[GGA-PBE] LuInGa2O6 in #8: CBM effective mass = 0.25 m0
[GGA-PBEsol] SnGeSiN4 in #6, -3.6% biaxial strain in the (100) plane: first-shell Si bond distance (max.) = 1.777 Å, strain along the (100) plane normal = 3.092 %
[r²SCAN] LuAlO3 in Imma, +4.5% shear strain between [100] and [010]: hole conductivity effective mass (directional harmonic mean) = 1.004 m0, E(ε) − E(0) = 6.027 meV atom⁻¹, shear stress τ = 4.485 GPa
[GGA-PBE] Al3SbAs2 in #156, +6.75% shear strain between [11-20] and [1-100] (remark: without LO-TO splitting): highest optical phonon frequency at Γ = 358 cm-1
[GGA-PBEsol] MnS2 in Fd-3m (remark: doubtful: it includes the strain energy of another functional's geometry): relative energy (pyrite phase = 0) = 22.52 meV atom⁻¹
[GGA-PBE] La11Co4Ge6 in #12: maximum site-projected spin moment = 0.970 μ_B
[GGA-PBEsol] InGa5N6 in #8, +4.5% biaxial strain in the (001) plane: first-shell N bond distance (max.) = 2.161 Å, strain along the (001) plane normal = -3.616 %
[SevenNet-l3i5 (machine-learned potential)] crednerite (CuMnO2): volume = 12.1 Å³/atom; vs expt.: volume 11.38 Å³/atom (diffraction)
[PBE+D3(BJ)] Ag3Cu3Sn2 in #6 (remark: doubtful: it includes the strain energy of another functional's geometry): ΔEf = 0.08 eV/atom
[LAK] NaLaTi2O6 in P4/mmm: calculated smallest direct gap = 2.879 eV
[LDA] AlVAs2I2 in #38, +3% uniaxial strain along [100], other dimensions held: density of states N(E) averaged over approximately EF ± 0.4 eV = 0.622 states/eV per atom, maximum site-projected spin moment = 2.384 μ_B
[GW (G₀W₀@PBEsol)] rutile GeO2 in P42/mnm, +1.5% uniaxial strain along [001]: calculated smallest direct gap = 3.462 eV; vs expt.: unstrained GeO2 (rutile, P42/mnm): band gap 4.68 eV
[r²SCAN] Cd2ZnSe3 in #119, +1% biaxial strain in the (001) plane: volume = 26.9 Å³/atom
[LDA] NbReMo2S8 in #187 (remark: doubtful: it includes the strain energy of another functional's geometry): ΔEf = -0.92 eV/atom
[GGA-PBE] Ga3AlN4 in #215, -1% uniaxial strain along [111]: E(ε) − E(0) = 1.322 meV atom⁻¹, uniaxial stress (+ tensile, − compressive) = -3.573 GPa
[WC] Co3NiSi8 in R-3m: density of states N(E) averaged over approximately EF ± 0.4 eV = 0.265 states/eV per atom
[GGA-PBE] rutile hafnium(IV) oxide in #136, at 6 GPa: volume = 12.4 Å³/atom; vs expt.: HfO2 (P21/c) at ambient pressure: volume 11.53 Å³/atom (diffraction)
[HSE] double perovskite Cs2AgInBr6 in Fm-3m: calculated smallest direct gap = 1.326 eV; vs expt.: optical gap 2.36 eV (powder, diffuse reflectance)
[AM05] iron monosilicide (FeSi) in #216: magnetic moment = 0.47 μ_B/atom; vs expt.: FeSi (phase not stated): saturation moment per atom 0.1 μB (5 K, disordered alloy, per Fe atom, magnetisation measurements)
[PBE+D3] PbIn9 in C2, on the lattice of PbSn9 (remark: doubtful): density of states at the Fermi level = 0.486 states/eV per atom
[HSE] half-Heusler TiCoSb in F-43m, at 6 GPa: calculated smallest direct gap = 2.528 eV
[GGA-PBE] In2GaPSb2 in #156: calculated Eg = 0.00 eV
[GGA-PBE] BaBe3O4 in P-62c: single-crystal elastic constant C33 = 259.1 GPa, single-crystal elastic constant C44 = 55.88 GPa, VRH Poisson's ratio = 0.259, longitudinal sound velocity vl (polycrystalline) = 7.398 km s⁻¹, shear sound speed (polycrystalline) = 4.219 km s⁻¹, θD from elastic constants = 625.8 K
[r²SCAN] hcp Y in P63/mmc, at 4 GPa: volume = 30.7 Å³/atom; vs expt.: Y (P63/mmc) at ambient pressure: volume 33.18 Å³/atom (diffraction)